Computed values

crystal  space group  case  lab value  functional  result
Ga2TeSe  No. 160  biaxially strained by -1.2% in the (0001) plane  -  PET-OMAD-S+D3(BJ) (machine-learned potential)  ΔE vs. the undeformed cell 2.218 meV per atom; average of the two in-plane principal stresses (tension taken as positive) -1.207 GPa
AgLiO  P4/mmm  -  -  GGA-PBE  a-axis lattice constant 2.966 angstrom; cell length c 4.206 angstrom; ρ_calc 5.872 g/cm3; average nearest-neighbour interatomic distance 2.099 angstrom
beta-Ti3Au  -  biaxially strained by -1% in the (001) plane  unstrained Ti3Au (Pm-3n): volume = 16.54 Å³/atom (diffraction)  EAM (force field)  volume per atom 18.2 Å³/atom
ZrSnS3Se  No. 156  at 1.5 GPa  -  DFT-LDA  volume per atom 21.6 Å³/atom